First-principles data

Compound & Space group & System & measured & Theory & Calculated minimum direct band gap [eV] \\
\hline
WMoS2Se2 & Pm & under biaxial strain of -1% in the (001) plane & WMoS2Se2 (alloy, P63/mmc): optical gap = 1.74 eV (nanostructure, UV-Vis absorbance) & GFN1-xTB (tight binding) & 1.283 \\
LiInSe2 & P-4m2 & - & LiInSe2 (orthorhombic, Pna21): band gap = 2.86 eV (direct) & LDA & 1.030 \\
zinc-blende ZnTe & - & - & band gap = 2.25 eV (sphalerite, at Γ) & GW (G0W0 from PBE) & 1.954 \\
ZnSnO2 & P4/nmm & - & - & r2SCAN & 1.232 \\
Ge3SiO8 & C2/m & -2.4% uniaxial strain along [001] & - & r2SCAN & 3.230 \\
ZrGe3Si2N8 & Pm & - & - & PBE & 2.193 \\
ordered Mg0.5Zn0.5O & R-3m & [11-20]–[1-100] shear strain: +2.4% & Mg0.5Zn0.5O (alloy, P63mc): band gap = 4.5 eV (film) & PBE & 2.019 \\
TiSiO4 & P2 & under uniaxial strain of +0.75% in the [010] direction & - & r2SCAN & 4.483 \\
SiGeO4 & P-421m & - & - & PBEsol & 2.829 \\
ordered W0.5Mo0.5S2 & P-6m2 & under biaxial strain of +2.25% in the (0001) plane, other dimensions fixed & unstrained W0.5Mo0.5S2 (alloy, P63/mmc): smallest direct gap = 1.85 eV (photoluminescence) & optB88-vdW & 1.249 \\
high quartz (SiO2) & - & under biaxial strain of -1% in the (0001) plane & unstrained SiO2 (P42/mnm): optical gap = 8.75 eV (single crystal, 290 K, optical absorption threshold) & HSE06@PBE & 7.600 \\
w-AlN & - & - & band gap = 6.2 eV (2H, 300 K) & PBEsol & 4.171 \\
Mg3Cd4HgSe8 & Pm & - & - & HSE06@PBE & 1.779 \\
NaLi2CuO2 & I4mm & under biaxial strain of +1.5% in the (001) plane & - & PBE & 2.896 \\
SnGeSeTe & - & two-dimensional crystal, uniaxial strain of +3% parallel to the shortest primitive vector & - & rev-vdW-DF2 & 0.767 \\
Sr2CaMoO6 & Fm-3m & P = 4 GPa & Sr2CaMoO6 (P21/c) at ambient pressure: band gap = 2.7 eV (powder, diffuse reflectance) & HSE06 & 3.548 \\